HSE predicts that HgCdMg4S6 [No. 10] has a calculated smallest direct gap of 2.049 eV and a hole mass (harmonic mean over directions) of 0.600 m_e.
r²SCAN gives TaLaSrBaO6 [No. 8] (+3% strain applied along the [001] axis) a calculated smallest direct gap of 4.280 eV.
HSE gives orthorhombic MgSiN2 (+0.8% strain applied along the [001] axis) a calculated smallest direct gap of 5.977 eV, a hole mass (harmonic mean over directions) of 1.343 m_e, an energy relative to the unstrained cell of 0.602 meV/atom and a uniaxial stress, positive in tension of 2.416 GPa. Experimentally, MgSiN2 (Pna21) has a smallest direct gap of 6.35 eV (film, optical transmittance).
HSE predicts that wurtzite InN [No. 186] (+3.38% shear deformation between [1-100] and [11-20]) has a calculated smallest direct gap of 0.657 eV, an energy relative to the unstrained cell of 3.400 meV/atom and a shear stress of 2.123 GPa. Experiment gives unstrained InN (P63mc) a band gap of 0.7 eV (photoluminescence).